DFT results

With PBE+U, we obtain for RbTiV2O7 (P2/c) a maximum spin magnetic moment on a single atom of 0.590 μB. Calculations on KLaCrO3 (C2) with r2SCAN meta-GGA yield a maximum spin magnetic moment on a single atom of 2.638 μB. With r2SCAN meta-GGA, we obtain for Rb2Cu3VF10 (C2/m) a maximum spin magnetic moment on a single atom of 1.870 μB. Calculations on Na2InCrO4 (C2/m) (biaxial ε∥ = +0.75%, (001) plane) with DFT (PBE) yield a maximum spin magnetic moment on a single atom of 2.849 μB, a strain-induced change in total energy of 0.729 meV per atom and an average in-plane stress (tensile positive) of 1.571 GPa. With DFT (PBE), we obtain for KMnO2 (I-4) (same cell size and shape as KCoO2) a maximum spin magnetic moment on a single atom of 3.030 μB. With PBE+U, we obtain for MgMnPtO4 (Imma) a maximum spin magnetic moment on a single atom of 4.550 μB. With r2SCAN meta-GGA, we obtain for Mn2ZrO4 (P4322) a maximum spin magnetic moment on a single atom of 4.490 μB. Calculations on MnCoNiF6 (P42nm) with r2SCAN meta-GGA yield a maximum spin magnetic moment on a single atom of 4.610 μB. With DFT (PBEsol), we obtain for α-MnSO4 (antiferromagnetic order between adjacent (001) planes) a maximum spin magnetic moment on a single atom of 4.072 μB and an energy difference ΔE with respect to the ferromagnetically initialised state of -23.01 meV per Mn atom. Experimentally, MnSO4 (Cmcm) has an ordered moment of 4.8 μB (for Mn, 4.2 K, neutron powder diffraction). With rSCAN, we obtain for HFeO2 (P-1) a maximum spin magnetic moment on a single atom of 4.005 μB. As measured, HFeO2 (Pnma) has an ordered moment of 4.45 μB (powder, for Fe, neutron diffraction). Calculations on VAsCl (Amm2) (biaxial ε∥ = -1.5%, (100) plane) with rVV10 (remark: doubtful) yield a maximum spin magnetic moment on a single atom of 0.743 μB. With WC, we obtain for AgNiF4 (Cmmm) a maximum spin magnetic moment on a single atom of 1.063 μB. Calculations on MgCo16Al12 (I-43m) with DFT (PBE) yield a maximum spin magnetic moment on a single atom of 1.410 μB. With WC, we obtain for NbMoV2Se8 (Pmmm) (remark: doubtful) a maximum spin magnetic moment on a single atom of 0.780 μB. With PBE+U, we obtain for CaCoBO4 (Ccc2) a maximum spin magnetic moment on a single atom of 2.940 μB. With rev-vdW-DF2, we obtain for Ru3HgC (Pm-3m) (remark: doubtful) a maximum spin magnetic moment on a single atom of 0.000 μB. With PBE+U, we obtain for GdFe2Ga2Al8 (Cmcm) a maximum spin magnetic moment on a single atom of 6.920 μB. With r2SCAN+rVV10, we obtain for MoVSe4 (P-6m2) a maximum spin magnetic moment on a single atom of 1.116 μB. With HSE06@PBE, we obtain for Re2O4Cl5 (P1) (+1.5% biaxial (001) strain at constant perpendicular cell length) a maximum spin magnetic moment on a single atom of 0.679 μB. Calculations on As2V2O7 (P21/c) with r2SCAN meta-GGA yield a maximum spin magnetic moment on a single atom of 2.600 μB. Calculations on Li3Fe3NbO8 (R-3m) (+0.75% uniaxial strain along [0001]) with DFT (PBE) yield a maximum spin magnetic moment on a single atom of 3.865 μB, a strain-induced change in total energy of 0.139 meV per atom and an axial stress under uniaxial loading (tensile positive) of 0.940 GPa. With HSEsol, we obtain for Cr2F5 (C2/c) a maximum spin magnetic moment on a single atom of 3.751 μB. As measured, it has an ordered moment of 3.59 μB (for Cr, the larger of two sites', assigned to Cr²⁺, at 2 K, by neutron diffraction, on a powder). With rev-vdW-DF2, we obtain for BiFeO3 (P4mm) (+1% biaxial strain in the (001) plane) a maximum spin magnetic moment on a single atom of 3.667 μB, a strain-induced change in total energy of 1.499 meV per atom and an average in-plane stress (tensile positive) of 1.937 GPa. Measurements on unstrained BiFeO3 (R3c) find an ordered moment of 3.8 μB (for Fe, approximate). Calculations on Ca4Cr2O7 (Cmce) with r2SCAN meta-GGA yield a maximum spin magnetic moment on a single atom of 2.810 μB. With PBE+U, we obtain for CsMnZn3F9 (P-6c2) a maximum spin magnetic moment on a single atom of 4.680 μB. Calculations on V2Mo4InO17 (P-3m1) with r2SCAN meta-GGA yield a maximum spin magnetic moment on a single atom of 0.680 μB. Calculations on MnBi2Te4 (R-3m) (biaxial ε∥ = +3%, (0001) plane) with rev-vdW-DF2 yield a maximum spin magnetic moment on a single atom of 4.197 μB, a strain-induced change in total energy of 10.60 meV per atom and an average in-plane stress (tensile positive) of 1.769 GPa. Experiment gives unstrained MnBi2Te4 (R-3m) an ordered moment of 4.04 μB (for Mn, 10 K, neutron powder diffraction). With DFT (PBEsol), we obtain for CdFeTe2 (P-4m2) (biaxial ε∥ = +2%, (001) plane) a maximum spin magnetic moment on a single atom of 3.141 μB. With HSE06 hybrid DFT, we obtain for PbLaFe2O6 (R32) a maximum spin magnetic moment on a single atom of 3.729 μB. Calculations on SrCaRu2O6 (Amm2) (+1.6% uniaxial strain along [001]) with AM05 (remark: doubtful) yield a maximum spin magnetic moment on a single atom of 0.001 μB. Calculations on BiNi2GaO6 (R3) with r2SCAN meta-GGA yield a maximum spin magnetic moment on a single atom of 1.630 μB. Calculations on Mg3FeF8 (Cmmm) with HSE06 hybrid DFT yield a maximum spin magnetic moment on a single atom of 3.741 μB.